Computed values

Compound, Space group, Theory, Remark, Volume per atom [Å³/atom], experiment
SrSe2, No. 15, DFT (r2SCAN), -, 29.4, -
RhGeTe, No. 61, PET-OMat-S (machine-learned potential), -, 20.2, -
Ba2IrZn6, No. 164, LDA+SOC, -, 20.1, -
Ni3Sn4, R-3m, DFT (r2SCAN), -, 18.2, Ni3Sn4 (C2/m): volume 17.86 Å³/atom (diffraction)
MgHf2Zr, No. 99, PET-OMAD-S (machine-learned potential), -, 21.9, -
TaW, P4/nmm, DFT (r2SCAN), -, 16.9, -
MgCo4Ge6, I-42m, DFT (r2SCAN), -, 14.6, -
Co2Ni3Pt5Cu6, No. 1, DFT (PBEsol), -, 12.4, -
Nb6Mo, No. 12, PET-OMAD-S (machine-learned potential), -, 17.2, -
Sr2Ag2Zn, C2/m, BEEF-vdW, -, 28.9, -
Y3Ru2Zn, No. 123, PET-MAD-S 1.6 (machine-learned potential), -, 20.6, -
Mo2RhNi, No. 139, MACE-MPA-0 (machine-learned potential), -, 14.1, -
Ba2Mg5Ag5, Pmmm, DFT (r2SCAN), -, 24.8, -
Cu2SnSiF12, P-1, SevenNet-l3i5 (machine-learned potential), -, 12.8, -
NiPdAuZn, No. 47, SevenNet-l3i5 (machine-learned potential), -, 14.7, -
In3S4, No. 227, DFT (LDA), -, 23.2, volume 22.02 Å³/atom (diffraction)
MnCo4Ni8, No. 12, MEAM (force field), -, 11.1, -
Zr5SSe9, Cm, PET-MAD-S 1.6+D3(BJ) (machine-learned potential), -, 25.2, -
V3Ni, Pm-3n, r²SCAN+rVV10, -, 12.4, -
VInO3, R3c, DFT (r2SCAN), -, 11.3, -
Cu4Zn2Ge2S4Te3Se, No. 1, DFT (r2SCAN), -, 21.9, -
Ru2Ni3Cu2, R-3m, DFT (r2SCAN), -, 12.0, -
Ag2Zn4AlGaO8, No. 38, DFT (PBEsol), doubtful: it relaxed to a cell whose proportions differ from the given one's by over 8%, 12.3, -
RhNiCu4, No. 123, DFT (PBEsol), -, 11.6, -
CaTi2O4, Cmcm, DFT (r2SCAN), -, 10.7, volume 10.87 Å³/atom (diffraction)
Ti4CrGe3, No. 140, DFT (r2SCAN), -, 15.0, -
Mg3BeTe4, No. 215, r²SCAN+rVV10, -, 30.4, -
HfTiNb2Ge2, No. 42, MACE-MPA-0 (machine-learned potential), -, 17.8, -
TiVO4, No. 11, DFT (PBEsol), -, 15.9, -
Ti2RuSi2, No. 127, DFT (r2SCAN), -, 14.5, -
LiNb3O8, No. 14, SevenNet-0+D3(BJ) (machine-learned potential), -, 11.7, volume 11.40 Å³/atom (diffraction)
Cs2MgSnS4, I-42m, r²SCAN+rVV10, -, 29.3, -